Simulation summary

- SnSi2CGe2 (space group P3m1): DFT (PBEsol) volume 19.0 Å³ per atom
- Sc2In3AlN6 (space group Pm), -1% uniaxial strain along [100]: r2SCAN meta-GGA calculated band gap 2.17 eV
- Na2MgSn (space group P6_3/mmc): DFT (PBE) volume 28.2 Å³ per atom [measured: volume 27.85 Å³/atom (293 K, diffraction)]
- cubic LaCoO3 (space group Pm-3m), at 1.5 GPa: PW91 density of states within about 0.2 eV of the Fermi level 0.758 states/eV per atom, spin polarisation near the Fermi level -76.59 %, largest spin moment on one atom 1.188 μB
- LaFe2Ge2 (space group I4/mmm): DFT (PBE) density of states within about 0.2 eV of the Fermi level 0.853 states/eV per atom, Drude plasma energy (mean over directions) 3.134 eV, Drude plasma energy (in the basal plane) 2.405 eV, Drude plasma energy (along c) 4.230 eV, resistivity times mean free path, ρλ (mean over directions) 16.11 10⁻¹⁶ Ω m², resistivity times mean free path, ρλ (in the basal plane) 25.61 10⁻¹⁶ Ω m²
- β-Y2Si2O7 (space group C2/m): MACE-MPA-0 (machine-learned potential) volume 13.5 Å³ per atom [measured: volume 12.92 Å³/atom (280 K, diffraction)]
- Ti2VSnSe8 (space group P-3m1): DFT-LDA density of states within about 0.4 eV of the Fermi level 0.494 states/eV per atom, largest spin moment on one atom 0.000 μB, spin polarisation near the Fermi level 22.98 %
- inverse perovskite LiBaF3, +4.5% shear strain between [110] and [001]: DFT-LDA energy relative to the unstrained cell 4.223 meV/atom, shear stress 2.553 GPa